Formula & Space group & System & measured & Functional & Remark & Result \\
\hline
antifluorite potassium monoxide & Fm-3m & - & - & LDA & without LO-TO splitting & highest zone-center phonon frequency 236 cm⁻¹ \\
monoclinic InYN2 & Cm & ε_biax = +1.2% in the (010) plane & - & PBEsol & - & mean electron effective mass 0.16 electron masses \\
rhombohedral ordered Mg0.5Zn0.5O & R-3m & - & - & PET-OMat-S+D3(BJ) (machine-learned potential) & - & volume 9.6 Å³ per atom \\
monoclinic Nb2HfC3 & C2/m & C2/m-type order, 44% pairs of dissimilar atoms & - & r²SCAN & - & theoretical band gap 0.00 eV \\
RuWO5 & I4mm & +1.5% shear strain between [100] and [001] & - & PBEsol & - & mean distance to the nearest neighbour 1.846 Å; shortest distance from W to its first shell of neighbours 1.794 Å; longest distance from W to its first shell of neighbours 1.868 Å \\
orthorhombic Ti3Sr2BaO9 & Cmmm & ε_biax = +1% in the (001) plane & - & PBEsol & - & longest distance from Ba to its first shell of neighbours 2.853 Å; strain normal to the (001) plane -0.610 % \\
cubic cesium lead tribromide & Pm-3m & +1.5% shear, axes [110] and [001] & unstrained CsPbBr3 (Pnma): hole mass = 0.26 m_e (angle-resolved photoelectron spectroscopy) & PBEsol & - & hole mass (harmonic mean over directions) 0.137 m_e; energy relative to the unstrained cell 0.109 meV/atom; shear stress 0.059 GPa \\
tetragonal PtCo2Fe3 & P4/mmm & ε_biax = -1.5% in the (001) plane & - & PBEsol & - & lattice constant a 3.711 Å; lattice constant c 10.20 Å; density 11.36 g/cm³; mean distance to the nearest neighbour 2.488 Å; shortest distance from Co to its first shell of neighbours 2.418 Å; longest distance from Co to its first shell of neighbours 2.625 Å \\
rhombohedral HgRh2Ag4Si & R3m & - & - & PBE & - & density of states within about 0.2 eV of the Fermi level 0.503 states/eV per atom \\
silicon & - & - & volume = 20.02 Å³/atom (298 K, diffraction) & PBE & - & volume 20.4 Å³ per atom \\
B2 cobalt aluminide & - & under 10 GPa pressure & - & LDA & - & volume 10.5 Å³ per atom \\
cubic SnNiCu2 & F-43m & - & SnNiCu2 (Fm-3m): volume = 13.26 Å³/atom (diffraction) & PBE & - & volume 14.0 Å³ per atom \\